Calculated properties

With hybrid DFT (HSE06), we obtain for NH4V(HPO3)2 (Cmc2_1, No. 36) a calculated VBM–CBM gap of 3.3 eV.

With hybrid DFT (HSE06), we obtain for C8H7FO2 (P21/c) a calculated VBM–CBM gap of 3.4 eV.

With DFT (r2SCAN), we obtain for CaCu3O(PO4)3 (P21/m) a calculated VBM–CBM gap of 0.2 eV.

In the lab, SnS (Pnma) shows a band gap of 1.08 eV (300 K, optical absorption). Calculations on SnS (R3m, No. 160) with hybrid DFT (HSE06) yield a calculated VBM–CBM gap of 0.3 eV.

Calculations on Rb5TlF6 (C2/m, No. 12) with hybrid DFT (HSE06) yield a calculated VBM–CBM gap of 6.1 eV.

Calculations on Na3USn2Se6 (C2/m) with r2SCAN+rVV10 yield a calculated VBM–CBM gap of 0.7 eV.

Calculations on TiMnNiGa (F-43m, No. 216) with hybrid DFT (HSE06) yield a calculated VBM–CBM gap of 0.0 eV.

As measured, Zn2TaN3 (alloy, P63mc) has a band gap of 2.4 eV (film, UV-Vis absorption). Calculations on Zn2TaN3 (Cmc2_1, No. 36) with hybrid DFT (HSE06) yield a calculated VBM–CBM gap of 3.5 eV.

With hybrid DFT (HSE06), we obtain for Ag2PdF8 (P21/c) a calculated VBM–CBM gap of 2.3 eV.

With hybrid DFT (HSE06), we obtain for Li6NBr2Cl (I4/m, No. 87) a calculated VBM–CBM gap of 3.5 eV.

With hybrid DFT (HSE06), we obtain for Cs2FeAlSe4 (C2, No. 5) a calculated VBM–CBM gap of 2.5 eV.

With hybrid DFT (HSE06), we obtain for Ca5Au2N4 (P4/ncc) a calculated VBM–CBM gap of 1.1 eV.

Calculations on Hf3Rh4As4 (Pm, No. 6) with hybrid DFT (HSE06) yield a calculated VBM–CBM gap of 0.0 eV.

With hybrid DFT (HSE06), we obtain for Mg2TeS4 (Fdd2, No. 43) a calculated VBM–CBM gap of 1.7 eV.

Calculations on C2H4N5NaO6 (C2/c) with hybrid DFT (HSE06) yield a calculated VBM–CBM gap of 4.3 eV.

With DFT (r2SCAN), we obtain for TaW4 (I4/m, No. 87) a calculated VBM–CBM gap of 0.0 eV.